How well do first-principles methods describe YbAu3Ga7 (R-3c)?

Volume
- calculated, r2SCAN: 18.27 Å³/atom
- experiment: 18.17 Å³/atom (diffraction)